{"compound": "monoclinic hafnium sesquioxide (Hf2O3)", "space_group": "C2/m", "system": "-0.75% uniaxial strain along [010]", "method": "r2SCAN", "density of states within about 0.2 eV of the Fermi energy [states/eV per atom]": 0.308, "strain energy E_s [meV/atom]": 0.360, "uniaxial normal stress (compression negative) [GPa]": -1.348}
{"compound": "Ge3Si", "space_group": "C2/m", "system": "+0.5% uniaxial strain along [100]", "method": "MACE-MPA-0 (machine-learned potential)", "atomic volume [A^3/atom]": 23}
{"compound": "rhombohedral TlAlF6", "space_group": "R-3", "method": "vdW-DF-cx", "bulk modulus [GPa]": 48}
{"compound": "tetragonal Ba2BiVN4", "space_group": "P4mm", "method": "r2SCAN", "density of states within about 0.2 eV of the Fermi energy [states/eV per atom]": 0.157}
{"compound": "Cs2Ba2AsSb", "space_group": "P4mm", "method": "HSE06", "calculated direct band gap [eV]": 1.618}
{"compound": "tetragonal CrPt9Ag2", "space_group": "P4/mmm", "system": "spins ferromagnetic", "method": "LDA", "magnetization M [Bohr magnetons per atom]": 0.2}
{"compound": "monoclinic Fe2Pd3Ni3", "space_group": "Pm", "method": "LDA (VWN)", "density of states within about 0.2 eV of the Fermi energy [states/eV per atom]": 1.084, "spin polarisation in the vicinity of the Fermi level [%]": -57.63, "largest on-site spin moment [Bohr magnetons]": 2.711}
{"compound": "orthorhombic Co3Ga2B2", "space_group": "Cmmm", "method": "PBEsol", "remark": "without LO-TO splitting", "maximum zone-center phonon frequency (no LO-TO splitting) [cm⁻¹]": 878}
{"compound": "2H-tungsten diselenide", "space_group": "P6_3/mmc", "method": "mTASK", "remark": "doubtful", "m_e* [m₀]": 0.55}
{"compound": "orthorhombic CdHg3S2TeSe", "space_group": "Imm2", "system": "Imm2 order with 50% unlike pairs", "method": "WC", "remark": "doubtful: it includes the strain energy of another functional's geometry", "heat of formation [eV per atom]": -0.3}
{"compound": "hexagonal chromium dinitride (CrN2)", "space_group": "P-6m2", "method": "PBEsol", "calculated direct band gap [eV]": 0.980}
{"compound": "triclinic C10H4O2Se4", "space_group": "P-1", "method": "r2SCAN+rVV10", "reciprocal of the direction-averaged inverse hole effective mass [m₀]": 2.248}
{"compound": "orthorhombic Ca3GeO", "space_group": "Imma", "method": "r2SCAN", "atomic volume [A^3/atom]": 21, "measured": "Ca3GeO (Pm-3m): volume = 21.14 Å³/atom (diffraction)"}
{"compound": "monoclinic ZrTi2NiSi4", "space_group": "Pm", "system": "-2.4% biaxial strain in the (001) plane", "method": "PET-OMat-S (machine-learned potential)", "strain energy E_s [meV/atom]": 10.61, "average in-plane normal stress (+ tensile, − compressive) [GPa]": -4.745}
{"compound": "21H-silicon carbide", "space_group": "P3m1", "system": "+1% biaxial strain in the (0001) plane", "method": "SevenNet-0 (machine-learned potential)", "strain energy E_s [meV/atom]": 3.079, "average in-plane normal stress (+ tensile, − compressive) [GPa]": 4.625}
{"compound": "orthorhombic ordered Ti0.75Hf0.25C", "space_group": "Cmmm", "method": "TM", "atomic volume [A^3/atom]": 11}